Simulation summary

trigonal In1 Sc1 Se2 (space group P-3m1, no. 164) by LDA → calculated E_g 0.0 eV
trigonal Bi1 H1 In1 K1 (space group P3m1, no. 156) by r²SCAN50 (remark: doubtful) → calculated E_g 2.6 eV
CS2 (space group P42/mnm), at 2 GPa by evGW0@r²SCAN → calculated E_g 5.0 eV
LaCrCl2F4 (space group I4/mmm), spins alternating (001) planes by PBEsol+U → calculated E_g 2.3 eV
MgCdHg2Se4 (space group P-1), +1.2% biaxial strain in the (010) plane by LC-ωPBE → calculated E_g 6.7 eV
triclinic In1 La4 O12 Sc3 (space group P-1, no. 2) by r2SCAN → calculated E_g 4.6 eV
monoclinic Ca1 Nb1 O6 V1 (space group Cm, no. 8), [010], [100] shear strain component = +1.5% by Hartree-Fock → calculated E_g 12.5 eV
tetragonal B1 Ga1 P2 Si4 (space group I-4, no. 82) by HSE06 → calculated E_g 0.9 eV
orthorhombic Au2 Bi1 Cs4 P1 (space group Amm2, no. 38) by PBEsol → calculated E_g 0.9 eV
tetragonal ordered Cs0.5K1.5S (space group P-4m2, no. 115) by HSE06 → calculated E_g 2.9 eV
tetragonal Cd1 Ga1 Rh8 Sc4 Zn2 (space group I4/mmm, no. 139) by r2SCAN → calculated E_g 0.0 eV
orthorhombic Ga2 Te5 (space group Cmc21, no. 36), uniaxial [100] strain of +1.6%, laterally clamped by HSE06+D3 → calculated E_g 1.2 eV; vs experiment: Ga2 Te5 (I4/m): smallest direct gap = 1.36 eV (film, optical absorption corrected for scattering)
Nb11V (space group Cmmm) by HSE06 → calculated E_g 0.0 eV
cubic Al1 Nb6 Pb1 (space group Pm-3, no. 200) by LDA (VWN) → calculated E_g 0.0 eV
Nb2MoO8 (space group Cmm2), +2% biaxial strain in the (001) plane by WC → calculated E_g 0.8 eV
B5P2Bi2Sb (space group R3m), -1.2% biaxial strain in the (11-20) plane by HSE06 → calculated E_g 0.5 eV
triclinic Ca1 Ga2 P4 Sr2 (space group P1, no. 1), +0.5% [100] uniaxial strain by PBEsol → calculated E_g 1.0 eV
IrCo (space group Pm-3m) by PBEsol (remark: not the ground state) → calculated E_g 0.0 eV
rhombohedral Pb7 S3 Se3 Te1 (space group R3m, no. 160), -1% (0001) biaxial strain by PBEsol (remark: doubtful: the gap is so narrow that the bands may be crossed or inverted) → calculated E_g 0.1 eV
Zr2Mn (space group I4/mmm) by r²SCAN+SOC → calculated E_g 0.0 eV
tetragonal ordered In0.75Ga0.25As (space group I4/mmm, no. 139), at 0.5 GPa by PBEsol → calculated E_g 0.0 eV; vs experiment: In0.75Ga0.25As (alloy, F-43m) at ambient pressure: band gap = 0.57 eV (12 K, band-to-band photoluminescence peak)
C4H5N2O3P (space group P21/c), at 3 GPa by HSE06+D3(BJ) → calculated E_g 3.9 eV
LiLa2NbO6 (space group R3) by r2SCAN (remark: doubtful) → calculated E_g 4.0 eV
monoclinic In1 Lu1 Sc2 Se8 Tl4 (space group C2/m, no. 12), at 0.5 GPa by BLYP → calculated E_g 0.0 eV